scandium yttrium aluminum oxide ScYAl2O6 (space group No. 164) / DFT (PBE) / a: 3.360 Å / unit-cell edge length c: 11.57 Å / density: 4.165 g/cm³ / average nearest-neighbor distance ⟨d_NN⟩: 1.940 Å / shortest O nearest-neighbour distance: 1.848 Å / longest center-to-vertex distance in the O coordination polyhedron: 1.940 Å
BiSbSe3 (space group R3m) / PET-MAD-S 1.6+D3(BJ) (machine-learned potential) / C44: 21.84 GPa
Mo2S2SeTe (space group P3m1) / hybrid DFT (HSE06) / calculated direct band gap: 0.933 eV
TiSn2S3Se3, ultrathin sheet, -1% uniaxial strain along a shortest lattice vector / DFT (r2SCAN) / strain energy per atom: 0.824 meV atom⁻¹ / in-plane uniaxial stress (+ tensile, − compressive): -0.615 N/m
intermetallic Ti5MnSn3 (space group No. 193) / DFT (PBE) / magnetic moment per atom: 0.00 Bohr magnetons per atom
Ta3NbN4O4 (space group No. 8) / HSE06@PBE / calculated band gap: 3.38 eV
Pb2ZrNbO6 (space group P4/mmm) / PET-OMAD-S (machine-learned potential) / V/N: 13.7 Å3/atom
yttrium scandium indium nitride YSc2In3N6 (space group No. 12), +1% biaxial strain in the (010) plane / DFT (PBEsol) / calculated direct band gap: 2.017 eV
Pb4SeSTe2 (space group No. 123) / DFT (PBEsol) / V/N: 30.5 Å3/atom
CuPt-ordered InP0.5As0.5 (space group No. 160) / PBE+D4 / bulk elastic modulus: 58 GPa
Se5S (space group No. 1), +2% uniaxial strain along [001] / r2SCAN+D3(BJ) / conduction-band effective mass: 0.28 m₀
diantimony trisulfide (Sb2S3), ultrathin sheet / HSE03 / IP: 5.83 eV
MnFe2Co2 (space group Imm2), -3% uniaxial strain along [100] / DFT (PBEsol) (remark: doubtful) / V/N: 10.0 Å3/atom
intermetallic Zr2Co12AlSn11 (space group No. 187) / DFT (PBE) / maximum local spin moment: 0.000 μ_B
indium gallium aluminum oxide In2GaAlO6 (space group No. 187) / MACE-MPA-0 (machine-learned potential) (remark: without LO-TO splitting) / highest optical phonon frequency at Γ: 685 cm^-1
scandium orthoaluminate (ScAlO3) (space group No. 161), +3% biaxial strain in the (0001) plane, other dimensions held / MACE-MPA-0 (machine-learned potential) / strain energy per atom: 28.02 meV atom⁻¹ / mean biaxial stress (tension positive): 14.06 GPa
intermetallic TaVCo4 (space group No. 216), on the lattice of TaNbCo4 / DFT (PBEsol) / DOS within ~0.2 eV of E_F: 1.757 states/eV per atom / spin polarisation in the vicinity of the Fermi level: -9.13 %
NbCrN2 (space group P4/mmm), +3% uniaxial strain along [100] / PET-OMat-S (machine-learned potential) / V/N: 10.3 Å3/atom
Na2TaAsO6 (space group R-3) / DFT (PBE) / conduction-band effective mass: 0.44 m₀
vanadium carbide V4C (space group No. 221) / MACE-MPA-0 (machine-learned potential) / V/N: 12.6 Å3/atom
Sc3C2Br (space group No. 164) / WC / conduction-band effective mass: 0.35 m₀
Cr2FeSi2P10 (space group No. 14) / DFT (PBE) / magnetic moment per atom: 0.27 Bohr magnetons per atom
SnSiO4 (space group P21), on the lattice of GeSiO4 / DFT (PBEsol) / conduction-band effective mass: 0.50 m₀
titanium germanide Ti5Ge3 (space group No. 193), -1.5% uniaxial strain along [0001] / DFT (PBEsol) / a: 7.512 Å / unit-cell edge length c: 5.072 Å / density: 6.127 g/cm³ / average nearest-neighbor distance ⟨d_NN⟩: 2.561 Å / shortest Ge nearest-neighbour distance: 2.570 Å / longest center-to-vertex distance in the Ge coordination polyhedron: 3.027 Å [measured: unstrained Ti5Ge3 (Mn5Si3 type, P63/mcm): a = 7.537, c = 5.223 Å (X-ray diffraction)]
aurous chloride (AuCl) (space group No. 186) / PBEsol+U / V/N: 21.6 Å3/atom
intermetallic MnGa (space group No. 198) / r2SCAN+rVV10 (remark: doubtful: it includes the strain energy of another functional's geometry) / E_form: -0.15 eV atom⁻¹
ordered Hf0.5Ti0.5Si2 (space group No. 22) / DFT (PBE) / calculated band gap: 0.00 eV
anatase-type SnO2 (space group I41/amd), -3% uniaxial strain along [110] / PET-OMat-S (machine-learned potential) / V/N: 14.1 Å3/atom [measured: unstrained SnO2 (P42/mnm): volume 11.91 Å³/atom (diffraction)]
GaAl2NP2 (space group No. 156) / PET-MAD-S 1.6 (machine-learned potential) (remark: without LO-TO splitting) / highest optical phonon frequency at Γ: 599 cm^-1
hafnium tungsten nitride HfWN2 (space group No. 164) / SevenNet-l3i5 (machine-learned potential) / Hill shear modulus: 98.04 GPa / Hill-averaged Young's modulus: 267.2 GPa / C11: 443.1 GPa / C12: 257.8 GPa / C13: 226.8 GPa / C33: 633.2 GPa
ordered Mg0.5Zn0.5O (space group No. 166), +1.6% biaxial strain in the (0001) plane / HSE06@PBE / calculated direct band gap: 4.627 eV [measured: Mg0.5Zn0.5O (alloy, P63mc): band gap 4.5 eV (film)]
Ga3AlN2P2 (space group No. 35) / DFT (PBEsol) / a: 7.011 Å / length of lattice vector b: 7.041 Å / unit-cell edge length c: 4.934 Å / density: 4.447 g/cm³ / average nearest-neighbor distance ⟨d_NN⟩: 2.070 Å